First-principles data

## Ni3CoPt2 (Pm)
EAM (force field) results
S-wave velocity of the polycrystalline material: 1.982 km/s
Debye temperature Θ<sub>D</sub> from the average sound velocity: 291.2 K

## tetragonal Sc<sub>2</sub>TiZn<sub>3</sub> (P4/mmm)
DFT-HSE06 results
calculated band gap: 0.00 eV

## orthorhombic Nb<sub>13</sub>Rh<sub>3</sub> (Amm2)
DFT-r2SCAN results
a-axis length: 6.546 Å
length of lattice vector b: 9.198 Å
unit-cell parameter c: 9.123 Å

## Nb4WGe3 (I4/mcm), (100) surface, 10.0 Å film
r2SCAN+SOC results
calculated band gap: 0.00 eV

## monoclinic Au<sub>3</sub>Sn<sub>2</sub>Ge<sub>2</sub> (C2/m), (110)-oriented surface, 11.3 Å slab
DFT-HSE06 results
calculated band gap: 0.00 eV

## Co4N (Pm-3m), Ir substituting for Co (12-fold site), 1 in 32
DFT-PBEsol results
DOS near E<sub>F</sub> (about ±0.4 eV): 1.199 states/eV per atom
spin polarisation near the Fermi level: -67.67 %
total spin magnetic moment of the cell: 48.88 μ_B
largest local magnetic moment (spin contribution): 1.955 μ_B

## HfTaS2Se2 (P3m1, #156), P at the S position (next to 3 Hf), 1-in-8 replacement
optB88-vdW results
DOS near E<sub>F</sub> (about ±0.4 eV): 0.385 states/eV per atom

## orthorhombic In<sub>3</sub>Ga<sub>5</sub>P<sub>5</sub>As<sub>3</sub> (Pmm2), neutral vacancy on the arsenic sublattice (V<sub>As</sub>) (next to 2 Ga and 2 In), 32 atoms per supercell, pure elements as reference
r2SCAN+D3(BJ) results
formation energy: 2.55 eV

## HfTi4C2N3 (I4mm), (110) surface, 8.6 Å film
DFT-PBEsol results
DOS near E<sub>F</sub> (about ±0.2 eV): 0.312 states/eV per atom

## hexagonal BaRh<sub>6</sub>Ge<sub>4</sub> (P-6m2), neutral rhodium-on-germanium antisite defect (Rh<sub>Ge</sub>) (9-fold site), periodic cell with 33 atoms
HSE12s results
DOS near E<sub>F</sub> (about ±0.4 eV): 0.477 states/eV per atom

## rhombohedral SrCaNI (R3m), scandium-for-calcium substitution (Sc<sub>Ca</sub>), on 1 of 7 sublattice sites
DFT-HSE06 results
calculated largest gap near E<sub>F</sub>: 3.045 eV
calculated E<sub>gap</sub> (HOMO-LUMO): 0.000 eV

## tetragonal ScSi<sub>2</sub>TaO<sub>8</sub> (I-4), neutral vacancy on the silicon sublattice (V<sub>Si</sub>) (site 1 of 2), periodic cell with 48 atoms
DSH results
calculated largest gap near E<sub>F</sub>: 4.650 eV
calculated E<sub>gap</sub> (HOMO-LUMO): 4.650 eV
total spin magnetic moment of the cell: 4 μ_B
largest local magnetic moment (spin contribution): 0.863 μ_B

## TiRuGe (Pnma), As substituting for Ge, 1 in 8
DFT-PBEsol results
substitution energy E<sub>sub</sub>: -0.46 eV

## orthorhombic BaInAs (Pnma)
HISS results
DOS near E<sub>F</sub> (about ±0.4 eV): 0.136 states/eV per atom

## monoclinic Zr<sub>2</sub>CoGa (P2<sub>1</sub>/m), (100)-oriented surface, 10.2 Å slab
r2SCAN+rVV10 results
DOS near E<sub>F</sub> (about ±0.2 eV): 0.568 states/eV per atom

## Ru<sub>4</sub>Ir<sub>4</sub>Co, (100)-oriented film, approximately 8 Å thick, indexed in the ordered unit cell, with Rh on the outermost Ir sites
DFT (LDA) results
DOS near E<sub>F</sub> (about ±0.2 eV): 1.355 states/eV per atom
spin polarisation near the Fermi level: -3.35 %
largest local magnetic moment (spin contribution): 0.391 μ_B

## triclinic Mg<sub>3</sub>Cd<sub>3</sub>Se<sub>4</sub>Te<sub>2</sub> (P1), neutral vacancy on the tellurium sublattice (V<sub>Te</sub>) (next to 2 Cd and 2 Mg), 24 atoms per supercell, pure elements as reference
r2SCAN+D4 results
remark: doubtful: it includes the strain energy of another functional's geometry
formation energy: 2.79 eV

## tetragonal CaRhAsF (P4/nmm), (100)-oriented surface, 10.0 Å slab
PET-MAD-S 1.6 (machine-learned potential) results
surface formation energy: 0.95 J/m^2

## monoclinic In<sub>2</sub>PSb (P2<sub>1</sub>/m)
DFT-r2SCAN results
a-axis length: 3.198 Å
length of lattice vector b: 5.586 Å
unit-cell parameter c: 10.88 Å
ρ<sub>calc</sub>: 6.534 g/cm3
average nearest-neighbor distance: 2.801 Å
conventional-cell β: 90.22 °

## cubic MnRuCoGa (F-43m), (110)-oriented surface, 8.2 Å slab
DFT-PBEsol results
DOS near E<sub>F</sub> (about ±0.2 eV): 0.996 states/eV per atom
spin polarisation near the Fermi level: 39.74 %
largest local magnetic moment (spin contribution): 3.013 μ_B

## Cu2PS4 (I-42m)
MACE-MPA-0 (machine-learned potential) results
compression modulus: 38 GPa

## Fe4Co3NiB4 (Amm2), Mo substituting for Fe (site 2 of 3), 1 in 12
PBEsol+DMFT results
largest long-lived d-shell local moment in the paramagnetic state: 1.034 μ_B
maximum short-time (τ = 0) d-shell moment: 1.985 μ_B

## L10 iron platinum (P4/mmm)
EAM (force field) results
volume per atom: 12.8 Å3/atom
experiment: volume 13.70 Å³/atom (diffraction)

## tetragonal Ca<sub>2</sub>AlO<sub>4</sub> (I4/mmm)
DFT-r2SCAN results
DOS near E<sub>F</sub> (about ±0.4 eV): 0.720 states/eV per atom

## tetragonal RhPd<sub>5</sub> (P4/mmm), (101)-oriented surface, 8.0 Å slab
DFT-HSE06 results
E<sub>vac</sub> − E<sub>F</sub>: 4.82 eV

## monoclinic titanous chloride (C2/c), two-dimensional (2D) nanosheet, 1 monolayer
HSE12s results
remark: doubtful: the cells may differ in a second way, such as a distortion that only some of them made, so their differences needn't come from the stated change
calculated band gap: 3.36 eV

## tetragonal Ti<sub>2</sub>Pt<sub>2</sub>AlSb (I-42d)
DFT-PBEsol results
median optical transition energy E<sub>med</sub>: 2.434 eV

## monoclinic Pd<sub>5</sub>AuAl<sub>6</sub> (P2/m), neutral vacancy on the aluminum sublattice (V<sub>Al</sub>) (next to 6 Al, 2 Au and 6 Pd), 24 atoms per supercell, pure elements as reference
DFT-r2SCAN results
formation energy: 1.33 eV

## rhombohedral Ti<sub>4</sub>NbCN<sub>4</sub> (R3m), neutral vacancy on the niobium sublattice (V<sub>Nb</sub>), periodic cell with 40 atoms
DFT-r2SCAN results
DOS near E<sub>F</sub> (about ±0.4 eV): 0.335 states/eV per atom

## monoclinic Mg<sub>2</sub>YGa<sub>4</sub> (C2/c), (001)-oriented surface, 5.7 Å slab
DFT-HSE06 results
remark: doubtful: it includes the strain energy of another functional's geometry
surface formation energy: 0.88 J/m^2

## SrPtIn (P213)
vdW-DF3-opt1 results
remark: doubtful: it includes the strain energy of another functional's geometry
formation energy: -0.69 eV atom⁻¹

## tetragonal Rh<sub>5</sub>CoAl<sub>4</sub> (P4/mmm)
DFT-PBEsol results
S-wave velocity of the polycrystalline material: 3.506 km/s
Debye temperature Θ<sub>D</sub> from the average sound velocity: 495.3 K